Calculated properties

KCNS (space group #57) | HSE06@PBE | computed direct gap E$_{g}$,dir 5.336 eV
CaCu$_{2}$S$_{2}$ (space group #139) | rSCAN | computed direct gap E$_{g}$,dir 1.393 eV
HfO2 (space group P42/nmc), at 10 GPa | GW (G0W0 from PBE) | computed direct gap E$_{g}$,dir 6.411 eV [experiment: HfO2 (monoclinic, P21/c) at ambient pressure: smallest direct gap = 5.61 eV (powder, 300 K, diffuse reflectance)]
GaAl$_{2}$N$_{3}$ (space group #71) | HSE | computed direct gap E$_{g}$,dir 4.230 eV [experiment: GaAl2N3 (alloy, P63mc): band gap = 4.87 eV (film, optical transmittance and reflectance)]
ordered Ga$_{0.75}$Al$_{0.25}$N (space group #156), +2.4% biaxial strain in the (10-10) plane | r²SCAN | computed direct gap E$_{g}$,dir 2.360 eV [experiment: Ga0.75Al0.25N (alloy, P63mc): band gap = 3.95 eV (film, 106 nm, 300 K, spectroscopic ellipsometry)]
Li$_{4}$AsH (space group #88), -2.25% uniaxial strain along [001], other dimensions held | AM05 | computed direct gap E$_{g}$,dir 1.389 eV
KCaSnNbO$_{6}$ (space group #216) | PBE0@PBE | computed direct gap E$_{g}$,dir 6.245 eV
B-tantalum pentoxide (space group #15) | LAK | computed direct gap E$_{g}$,dir 3.958 eV [experiment: Ta2O5 (Amm2): band gap = 4.0 eV (powder, diffuse reflectance)]